DFT results

Formula; Symmetry; System; Method; Remark; Calculated band gap [eV]; expt.
Pt3S2Se4; P3m1; -; MVS; -; 0.00; -
Cu3MgB; Amm2; -; HISS; -; 0.00; -
Ga5InNP4As; R3; -; WC; -; 0.20; -
Zn5S3SeTe; Imm2; -; HSE06; -; 1.97; -
Al3GaN2P2; Pm; +3% uniaxial strain along [001]; HSE06; -; 1.32; -
Sn3O4; P2_1/c; -; HSE06; -; 2.49; Sn3O4 (P21/c): band gap = 2.61 eV (nanostructure, diffuse reflectance)
MgBe5S2Te4; P3m1; -3% uniaxial strain along [0001]; HSE06; -; 1.57; -
Li2YScSeS3; Pm; -; AM05; -; 1.48; -
NaYSe2; P-3m1; -; DD-PBE0; -; 2.82; -
Y8Si5C; I-4; +2.4% biaxial strain in the (001) plane, other dimensions held; r²SCAN; -; 0.00; -
ZrCdNAs; R-3m; -; r²SCAN; -; 0.00; -
La2CrMoO8; C2; -; HSE06; doubtful; 2.41; -
MnAu2; I4/mmm; -; WC; -; 0.00; -
SrBePH; P3m1; on the lattice of CaBePH; HSE06; -; 1.95; -
Mg2Pb5S5Se2; R3m; -; LC-ωPBE+SOC; -; 4.00; -
ZnMgSe2; P-4m2; +0.75% biaxial strain in the (001) plane; DD-RSH-CAM; -; 3.36; -